Computed values

At the r²SCAN+U level, Cr1 F6 Ga1 (No. 148) shows a maximum magnetic moment on an individual atom of 2.42 μB, a net magnetization of 0.38 T and an energetic preference for ferromagnetism over the lowest-lying alternative ordering of 1 meV per magnetic atom.
According to r²SCAN+U, Fe3 O8 (No. 166) has a maximum magnetic moment on an individual atom of 3.86 μB, a net magnetization of 0.00 T, a magnitude of the spin polarisation of the Fermi-level density of states of 0.00 % and an energetic preference for ferromagnetism over the lowest-lying alternative ordering of -168 meV per magnetic atom.
At the DFT-r2SCAN level, N2 Sr1 (No. 139) shows a maximum magnetic moment on an individual atom of 0.27 μB, a net magnetization of 0.00 T, a magnitude of the spin polarisation of the Fermi-level density of states of 0.00 % and an energetic preference for ferromagnetism over the lowest-lying alternative ordering of -67 meV per magnetic atom.
At the r²SCAN+U level, F11 Hf2 Na1 V1 (No. 12) shows a maximum magnetic moment on an individual atom of 2.28 μB, a net magnetization of 0.00 T and an energetic preference for ferromagnetism over the lowest-lying alternative ordering of -1 meV per magnetic atom.
According to DFT-r2SCAN, Mg1 Mo2 O4 (No. 119) has a maximum magnetic moment on an individual atom of 0.86 μB and a net magnetization of 0.00 T.
At the r²SCAN+U level, Mg1 O4 V2 (No. 88) shows a maximum magnetic moment on an individual atom of 1.51 μB, a net magnetization of 0.00 T and an energetic preference for ferromagnetism over the lowest-lying alternative ordering of -24 meV per magnetic atom. Experimentally, Mg1 O4 V2 (tetragonally distorted spinel, I-4m2) has an ordered moment of 0.47 μB (for V, neutron diffraction).
At the r²SCAN+U level, Mn1 O4 Pd1 (No. 14) shows a maximum magnetic moment on an individual atom of 2.58 μB, a net magnetization of 0.00 T and an energetic preference for ferromagnetism over the lowest-lying alternative ordering of -9 meV per magnetic atom.
At the DFT-r2SCAN level, zircon-type ErCrO$_{4}$ (remark: 4f moments left out) shows a maximum magnetic moment on an individual atom of 0.81 μB, a net magnetization of 0.15 T and an energetic preference for ferromagnetism over the lowest-lying alternative ordering of 17 meV per magnetic atom.